Calculated properties

revTPSS run on ScZrBi in I4/mmm, -4.5% (110) biaxial strain finished: density of states within about 0.2 eV of the Fermi level = 0.990 states/eV per atom
PET-OMat-S (machine-learned potential) run on Sr2CuF6 in Cmce, ε_[100] = +1%, uniaxial finished: energy relative to the unstrained cell = 0.442 meV/atom, uniaxial stress, positive in tension = 0.913 GPa
PBEsol run on Pd3O8 in R-3, fixed Ni3O8 cell finished: density of states within about 0.4 eV of the Fermi level = 0.510 states/eV per atom
r²SCAN run on 4H-Ag in P63/mmc, -2% uniaxial strain along [0001] finished: lattice constant a = 2.911 Å, density = 10.41 g/cm³, mean transverse strain = 0.685 % [expt.: unstrained Ag (Fm-3m): density = 10.49 g/cm³ (at STP); unstrained Ag (P63/mmc): a = 2.886, c = 10 Å (diffraction)]